We ran optB88-vdW on InGaAlSb3 [P3m1] and found that its volume per atom is 32.6 A^3/atom.

In the lab, unstrained MgSiO3 (R-3) shows a volume of 8.75 Å³/atom (diffraction). When MgSiO3 ilmenite (-2% uniaxial strain along [0001]) is calculated with PET-OMat-S (machine-learned potential), the volume per atom is 8.9 A^3/atom.

When AlB5N3Sb3 [C2, #5] is calculated with PBE+D3(BJ), the volume per atom is 18.3 A^3/atom.

Measurements on AlTaO4 (C2/m) find a volume of 11.73 Å³/atom (diffraction). When AlTaO4 [Cmmm, #65] is calculated with PET-OMAD-S (machine-learned potential), the volume per atom is 10.3 A^3/atom.

We ran r2SCAN on GaAlN2 [P3m1, #156] and found that its volume per atom is 10.9 A^3/atom.

We ran r2SCAN on Heusler TaRu2Al [Fm-3m, #225] and found that its volume per atom is 14.6 A^3/atom.

When TiSnSe [P3m1, #156] is calculated with PBEsol, the volume per atom is 20.3 A^3/atom.

We ran SevenNet-l3i5 (machine-learned potential) on ScLuO3 [R-3c, #167] and found that its volume per atom is 13.4 A^3/atom.

In the lab, SrZrO3 (Pnma) shows a volume of 13.79 Å³/atom (diffraction). When cubic SrZrO3 [Pm-3m] is calculated with PBEsol, the volume per atom is 14.1 A^3/atom.

As measured, unstrained GaN (P63mc) has a volume of 11.52 Å³/atom (diffraction). When GaN (-1.5% biaxial strain in the (0001) plane) is calculated with PBE, the volume per atom is 11.5 A^3/atom.

We ran PET-OMAD-S (machine-learned potential) on SnSi3O8 [Cmmm, #65] and found that its volume per atom is 8.9 A^3/atom.

When Si2CGe [P3m1, #156] is calculated with PET-OMAD-S (machine-learned potential), the volume per atom is 15.6 A^3/atom.

When SnPt2Se6 [P-3m1] is calculated with PBE+D3(BJ), the volume per atom is 21.6 A^3/atom.

When InGaS3 [C2/m, #12] (+1% biaxial strain in the (001) plane) is calculated with r2SCAN, the volume per atom is 22.2 A^3/atom.

We ran rev-vdW-DF2 on NiPS3 [C2/m, #12] (-1% biaxial strain in the (001) plane) and found that its volume per atom is 17.8 A^3/atom.

We ran PET-OMAD-S+D3(BJ) (machine-learned potential) on Sc2Ga2Al3N7 [Cm, #8] (-2.4% biaxial strain in the (001) plane) and found that its volume per atom is 9.0 A^3/atom.